AlGa2InO6 (P-3m1, No. 164) by PBEsol (remark: without LO-TO splitting) => ω_max(Γ) 676 1/cm
chalcopyrite As2CdSi, (001) plane strained biaxially by +4.5%, remaining dimensions unchanged by PBE => mean nearest-neighbour (NN) spacing 2.538 Å, shortest center-to-vertex distance in the As coordination polyhedron 2.458 Å, maximum first-shell bond length around arsenic 2.777 Å
CNTi2 (R-3m, No. 166), (0001) plane strained biaxially by +3%, remaining dimensions unchanged by PET-OMAD-S (machine-learned potential) => E_strained − E_unstrained 30.50 meV per atom, direction-averaged in-plane stress σ_ip (positive for tension) 16.07 GPa
Ga2MgSc2 (P4/mbm, No. 127), (001) plane strained biaxially by +1.5% by r2SCAN => lattice parameter a 7.297 Å, unit-cell parameter c 3.768 Å, ρ_calc 4.199 g/cm^3, mean nearest-neighbour (NN) spacing 2.715 Å, shortest center-to-vertex distance in the Ga coordination polyhedron 2.534 Å, maximum first-shell bond length around gallium 2.904 Å [expt.: unstrained Ga2MgSc2 (P4/mbm): a = 7.158, c = 3.917 Å (293 K, diffraction)]
In2Ga5P2Sb5 (Cm) by PBEsol => heat of formation -0.1 eV/atom
BiMnO6Sc2 (R3, No. 146) by PBE => net magnetic moment μ 0.4 μB/atom
antiperovskite AlCLa3, (001) plane strained biaxially by +1.5% by r2SCAN => calculated electronic band gap 0.0 eV
As2GaIn3Sb2 (P-4m2, No. 115), (001) plane strained biaxially by +1.5%, remaining dimensions unchanged by PBE+D4 => calculated electronic band gap 0.0 eV
CuGaO2 (Cmc2_1, No. 36) by rev-vdW-DF2 => lattice parameter a 3.201 Å, length of lattice vector b 5.859 Å, unit-cell parameter c 9.996 Å, ρ_calc 5.855 g/cm^3, mean nearest-neighbour (NN) spacing 1.888 Å, shortest center-to-vertex distance in the Ga coordination polyhedron 1.837 Å [expt.: CuGaO2 (R-3m): density 6.034 g/cm³ (X-ray)]
CdHg2Te5Zn2 (Imm2, No. 44), +2.25% [100] uniaxial strain, lateral dimensions fixed by PET-OMAD-S+D3(BJ) (machine-learned potential) => lowest q = 0 optical phonon frequency ν_opt (minus sign if imaginary) 15.21 1/cm
KNaCl2 (P-3m1), +0.75% biaxial strain in the (0001) plane by PBEsol => effective mass of electrons 0.42 m_0
Ti2W3 (Fmmm, No. 69), (010) plane strained biaxially by -2.25% by PET-MAD-S 1.6 (machine-learned potential) => E_strained − E_unstrained 15.28 meV per atom, direction-averaged in-plane stress σ_ip (positive for tension) -7.145 GPa
I3PbTl (Pm-3m, No. 221) by r2SCAN => ρ_calc 5.301 g/cm^3, mean nearest-neighbour (NN) spacing 3.403 Å, lattice parameter a 6.285 Å, ⟨d_NN⟩ (Tl site, 12-fold coordination) 4.444 Å [expt.: I3PbTl (perovskite-like): density 6.6 g/cm³]
CuZr (Cm, No. 8) by EAM (force field) (remark: doubtful: it relaxed to a cell whose proportions differ from the given one's by over 8%) => total energy with respect to the CsCl structure type 90.05 meV per atom
AlIn2P2Sb (Imm2, No. 44), (100) plane strained biaxially by +1.5% by r2SCAN+SOC => calculated electronic band gap 0.5 eV
In2STe (R-3m, No. 166), at 1.5 GPa by PBEsol => DOS near E_F (about ±0.2 eV) 0.452 states/eV per atom, mean Fermi speed 7.783 10⁵ m/s
LaCeB6C6 (R3m) by PBEsol => ρ_calc 5.127 g/cm^3, mean nearest-neighbour (NN) spacing 1.674 Å, lattice parameter a 6.079 Å, unit-cell parameter c 12.63 Å, ⟨d_NN⟩ (Ce site, 6-fold coordination) 2.604 Å
Ru9Ta2W (P4/mmm, No. 123), (001) plane strained biaxially by +1% by PBEsol => DOS near E_F (about ±0.4 eV) 1.026 states/eV per atom, E_strained − E_unstrained 4.059 meV per atom, direction-averaged in-plane stress σ_ip (positive for tension) 4.339 GPa
C4Ge3Si7 (Cm, No. 8), uniaxial [001] strain of +3% by PBE => maximum first-shell bond length around silicon 2.039 Å, average transverse strain -0.890 %
AsGaIn2P2 (P3m1, No. 156) by PBEsol => average volume per atom 25 Å3/atom
AlAsInP (R3m, No. 160), (0001) plane strained biaxially by +2%, remaining dimensions unchanged by PBEsol => lowest q = 0 optical phonon frequency ν_opt (minus sign if imaginary) 70.46 1/cm
HfN2OSi (P2_1, No. 4), fixed GeSiN2O cell by PBE => mean nearest-neighbour (NN) spacing 1.729 Å, ⟨d_NN⟩ (Hf site, 4-fold coordination) 2.006 Å
AlAs5Ga4 (I-4, No. 82) by PET-MAD-S 1.6+D3(BJ) (machine-learned potential) => heat of formation -0.5 eV/atom
MnP-type PdGe (Pnma) by PBE => average volume per atom 17 Å3/atom [expt.: volume 15.75 Å³/atom (diffraction)]